Simulation summary

| Compound | Symmetry | System | experiment | Theory | Result |
|---|---|---|---|---|---|
| CuAuB2S4 | No. 1 | - | - | HSE06 | theoretical energy gap 1.91 eV |
| Mg2RuGa | No. 194 | Co_Ru center, site fraction 1/8 | - | AM05 | density of states within about 0.4 eV of the Fermi energy 0.565 states/eV per atom |
| ScCu9Al2 | No. 12 | neutral Al_Cu center (7-fold site), calculated in a cell of 36 atoms | - | LDA | density of states within about 0.4 eV of the Fermi energy 0.443 states/eV per atom |
| ordered MoSe1.5Te0.5 | No. 10 | two-dimensional (2D) nanosheet, 2 layers thick | MoSe1.5Te0.5 (alloy, P63/mmc): optical gap 1.42 eV (1 layer, photoluminescence peak) | HSE06+D3 | theoretical energy gap 1.54 eV |